Al2ZnW (space group #119) by r2SCAN meta-GGA → a 3.703 angstrom, lattice parameter c 8.455 angstrom
MnCoNi2 (space group P4/mmm), Fe substituting for Co, 12.5% Fe by DFT (PBEsol) → a 3.459 angstrom, lattice parameter c 3.549 angstrom, mean distance between the dopant and its 12 nearest neighbours 2.477 angstrom, relative change in mean atomic volume 0.385 %
Y5BSe4 (space group #87) by r2SCAN meta-GGA → a 9.044 angstrom, lattice parameter c 5.689 angstrom
normal spinel Al2MgO4, In_Mg center, 1 in 8 by r2SCAN meta-GGA → a 8.140 angstrom, mean distance between the dopant and its 4 nearest neighbours 2.105 angstrom, relative change in mean atomic volume 2.070 %
MoY6O12 (space group #148), La_Y center, 16.7% La by HSE06 hybrid DFT → a 9.806 angstrom, lattice parameter c 9.415 angstrom, mean distance between the dopant and its 7 nearest neighbours 2.454 angstrom, relative change in mean atomic volume 3.151 %
In2SiS3 (space group #2) by rVV10 → a 6.484 angstrom, b lattice parameter 6.711 angstrom, lattice parameter c 8.292 angstrom, density ρ 3.741 g/cc, mean distance to the closest neighbouring atom 2.400 angstrom, mean spacing of neighbouring layers 5.845 angstrom
ScZr5Zn4 (space group P4/mmm) by r2SCAN meta-GGA → a 3.304 angstrom, lattice parameter c 17.85 angstrom, density ρ 6.497 g/cc, mean distance to the closest neighbouring atom 2.912 angstrom, minimum distance between any two atoms 2.874 angstrom
AlVSrS4 (space group #125) by HSE06 hybrid DFT → a 7.484 angstrom, lattice parameter c 6.059 angstrom, density ρ 2.875 g/cc, mean distance to the closest neighbouring atom 2.393 angstrom, mean interatomic distance between vanadium and its 4 nearest neighbouring atoms 2.330 angstrom
RhNbZr2 (space group #123), Ni_Rh center, 1 in 8 by r2SCAN meta-GGA → a 3.307 angstrom, lattice parameter c 6.893 angstrom, mean distance between the dopant and its 8 nearest neighbours 2.837 angstrom, relative change in mean atomic volume -0.335 %
Ni2LiP2 (space group #139) by r2SCAN meta-GGA → a 3.739 angstrom, lattice parameter c 9.125 angstrom [expt.: a = 3.764, c = 9.202 Å (diffraction)]
2H-GaS, Pb_S center, 1 in 16 by r²SCAN+D3(BJ) → a 3.572 angstrom, lattice parameter c 16.19 angstrom, mean distance between the dopant and its 3 nearest neighbours 2.871 angstrom, relative change in mean atomic volume 4.258 %
M-type TaGdO4, Ni_Ta center, 1 in 4 by DFT (PBEsol) → a 6.866 angstrom, b lattice parameter 10.92 angstrom, lattice parameter c 4.983 angstrom, mean distance between the dopant and its 4 nearest neighbours 1.835 angstrom, relative change in mean atomic volume -2.326 %
BaAgCuSb2 (space group P4/nmm) by r2SCAN meta-GGA → a 4.772 angstrom, lattice parameter c 11.08 angstrom
SnCd4S4Se (space group #160) by r2SCAN meta-GGA → a 3.936 angstrom, lattice parameter c 48.29 angstrom
Pt6ScMg8 (space group #148) by r2SCAN meta-GGA → a 7.700 angstrom, lattice parameter c 16.31 angstrom, density ρ 8.386 g/cc, mean distance to the closest neighbouring atom 2.687 angstrom, minimum distance between any two atoms 2.685 angstrom
Al2Pt4ScY (space group #187) by r2SCAN meta-GGA → a 4.274 angstrom, lattice parameter c 9.000 angstrom